Calculations on MgZn2O3 in P3m1, No. 156 with HSE06@PBE yield a calculated widest gap near the Fermi level of 2.979 eV and a calculated gap between filled and empty levels of 2.979 eV. Experimentally, MgZn2O3 (alloy, P63mc) has a band gap of 3.99 eV (film, optical transmission).